First-principles data

With DFT-r2SCAN, we obtain for tetragonal Nb5 O10 Rb2 Ti2 in I4/mmm a bulk elastic modulus of 114 GPa.
With DFT (LDA), we obtain for trigonal C4 Hf2 Sc3 Ti1 in P-3m1 a bulk elastic modulus of 138 GPa.
Calculations on orthorhombic As1 Ge1 Zr2 in Cmcm with DFT-r2SCAN yield a volume per atom of 19.6 Å³/atom.
Calculations on orthorhombic Ag2 Ca1 Cd10 in Fmmm with r2SCAN+rVV10 yield a degree of elongation of the equilibrium particle shape of 1.02, an ECS flatness of 1.04, a fractional area of the dominant set of symmetry-equivalent faces on the Wulff polyhedron of 35 %, a mean specific surface energy of the Wulff polyhedron of 0.89 J/m², an E_f of a 5 nm nanoparticle of 0.021 eV atom⁻¹ and an equilibrium morphology sphericity of 0.97.
With DFT-r2SCAN, we obtain for a (10-2)-oriented monoclinic F1 N3 O2 S4 surface in P2_1/c (remark: on (10−2), next to S) a H2 dissociation barrier starting from the gas-phase molecule at the r2SCAN level of 1.3 eV and a r2SCAN saddle-point energy for H2 dissociation of 1.30 eV.
Calculations on GSAG (Gd3Sc2Al3O12) with an estimate of Ce³⁺'s light (PBEsol ΔSCF and a learned potential's force constants) yield an estimated ΔE_Stokes(Ce³⁺) of 0.25 eV and an estimated bandwidth of each component of the Ce³⁺ emission doublet at 300 K of 215 meV.
Calculations on rhombohedral As2 K1 Ni4 in R-3m with DFT-r2SCAN yield an E_form of -0.31 eV atom⁻¹.
With DFT-r2SCAN, we obtain for trigonal Hf1 O6 Sr1 Te1 in P312 a volume per atom of 14.8 Å³/atom.
Calculations on a (01-13)-oriented surface of trigonal divanadium carbide (V2C) in P-3m1 with DFT-r2SCAN yield a work function Φ of 4.05 eV.
Calculations on trigonal I2 Mg2 Sn1 Te2 in P-3m1 with r2SCAN+rVV10 yield a computed VBM–CBM gap of 1.25 eV.
With r2SCANh, we obtain for monoclinic B37 N35 in Pm a D_calc of 2.19 g/cm³ and an energy relative to competing phases of 63 meV atom⁻¹.
Calculations on a (001)-oriented monoclinic As4 Cd1 In4 Te1 surface in C2/m with r2SCAN+rVV10 yield a surface energy per unit area of 0.37 J/m².
Calculations on cubic O3 Pa1 Tl1 in Pm-3m with DFT-r2SCAN yield a mean specific surface energy of the Wulff polyhedron of 0.85 J/m², a fractional area of the dominant set of symmetry-equivalent faces on the Wulff polyhedron of 57 %, an ECS flatness of 1, a degree of elongation of the equilibrium particle shape of 1, an equilibrium morphology sphericity of 0.92 and an E_f of a 5 nm nanoparticle of -2.831 eV atom⁻¹.
With RPBE, we obtain for rhombohedral Bi13 In13 Rh1 in R3 (remark: −0.08 eV and +0.24 eV on other faces) a RPBE ΔE_ads(*H) of 0.29 eV.
With DFT-PBEsol, we obtain for the (110) surface of karrooite (MgTi2O5) in Cmcm a valence band maximum below the vacuum level of 6.67 eV.
With DFT-HSE06, we obtain for trigonal Ca7 Mg2 Sb2 Te6 in P-3m1 a computed minimum vertical gap between the valence and conduction bands of 2.54 eV and a computed Eg^SOC of 1.63 eV.
With DFT-r2SCAN, we obtain for orthorhombic Ag1 Al6 B60 La11 in Pmm2 a D_calc of 4.63 g/cm³, an energy relative to competing phases of 22 meV atom⁻¹, a cohesive energy Ec of 6.20 eV atom⁻¹ and a DOS(EF) of 0.16 per eV per atom.
Calculations on trigonal B8 Hg2 Sc5 in P-3m1 with DFT-r2SCAN yield a bulk elastic modulus of 140 GPa.
Calculations on rhombohedral Ca3 Co2 O6 in R-3c with DFT-HSE06 yield a computed VBM–CBM gap of 2.43 eV. In experiments on Ca3 Co2 O6 (R-3c), the band gap is 1.35 eV (film, UV-visible absorption).
Calculations on Y3RhC4 in C2/m with r2SCAN+rVV10 yield a volume per atom of 15.1 Å³/atom.
With DFT-r2SCAN, we obtain for monoclinic Cd2 Cs2 O3 in P2_1/m a D_calc of 5.80 g/cm³, an energy relative to competing phases of 10 meV atom⁻¹ and a cohesive energy Ec of 2.96 eV atom⁻¹.
With DFT-PBEsol, we obtain for tetragonal Ru2 Sc2 Zn2 Zr1 in I4/mmm a computed VBM–CBM gap of 0.00 eV.
Calculations on TiHg2 in P63/mmc (face: (0 0 1)) with a learned potential, on slabs that it relaxed and DFT didn't yield an area-weighted surface energy of the Wulff shape (MLIP-relaxed slabs, no DFT relaxation) of 0.97 J/m², a Wulff area fraction of the main facet family from slabs relaxed with a machine-learning potential but not with DFT of 48 %, a flatness of the equilibrium crystal shape from slabs relaxed with a machine-learning potential rather than DFT of 1, an elongation of the equilibrium crystal shape from slabs relaxed with a machine-learned potential rather than DFT of 1.25, a Wulff shape sphericity (MLIP-relaxed slabs, no DFT relaxation) of 0.93 and an area fraction of {001} facets in the Wulff shape (MLIP-relaxed slabs, no DFT relaxation) of 16 %.
Calculations on triclinic Ba8 Ca8 Eu1 Mo8 O48 Sr7 in P1 with HSEsol (remark: the magnetic order is undecided) yield a net magnetization of 0.09 μB/atom.